Calculated properties

At the rigid-ion Morse (force field) level, Ruddlesden–Popper Sr<sub>3</sub>Ti<sub>2</sub>O<sub>7</sub> (I4/mmm, #139) ((001) in-plane biaxial strain of +1%) shows a V/N of 13.3 Å³ per atom. As measured, unstrained Sr3Ti2O7 (I4/mmm) has a volume of 12.92 Å³/atom (diffraction).
At the DFT-PBEsol level, MoCr3 (Cmmm) (+1% uniaxial strain along [010]) shows a maximum first-shell Cr–neighbour separation r<sub>max</sub> of 2.999 Å and an average transverse strain of -0.294 %.
According to DFT-r2SCAN, HfWO<sub>4</sub> (Pc, #7) (at 4 GPa) has an average DOS within approximately ±0.4 eV of the Fermi level of 0.309 states/eV per atom.
At the SevenNet-0 (machine-learned potential) level, tungstic oxide (Pm-3m, #221) ((110) in-plane biaxial strain of +0.75%) shows an energy difference ΔE with respect to the unstrained lattice of 1.987 meV/atom and a direction-averaged in-plane stress σ<sub>ip</sub> (positive for tension) of 2.921 GPa.
According to SevenNet-l3i5 (machine-learned potential), Ru<sub>4</sub>SiPb (P-6m2, #187) has a V/N of 15.2 Å³ per atom.
At the DFT (LDA) level, Co<sub>2</sub>Ag<sub>3</sub>Al (P2/m, #10) shows a formation energy from the elements of 0.18 eV/atom.
At the rev-vdW-DF2 level, PbTl<sub>2</sub>C<sub>2</sub> (P-3m1, #164) shows a formation energy from the elements of 1.48 eV/atom.
At the PBE+D3(BJ) level, indium gallium zinc oxide (R3m, #160) (-3% strain applied along the [11-20] axis) shows a computed band-gap energy of 1.28 eV. Measurements on unstrained InGaZnO4 (R-3m) find a band gap of 3.5 eV (single crystal).
According to MACE-MPA-0 (machine-learned potential), SrEu<sub>3</sub>O<sub>4</sub> (Pm-3m, #221) has a V/N of 16.8 Å³ per atom.
At the DFT-PBE level, Y<sub>6</sub>ScInN<sub>8</sub> (C2/m, #12) (shear strain of +5.4% between the [001] and [010] directions) shows a computed lowest direct bandgap of 0.668 eV.
At the AM05 level, PdCoOS (R3m, #160) (-2.4% strain applied along the [0001] axis) shows a V/N of 12.6 Å³ per atom.
According to DFT-r2SCAN, TiPtSi<sub>4</sub> (Amm2, #38) has an average DOS within approximately ±0.2 eV of the Fermi level of 0.471 states/eV per atom.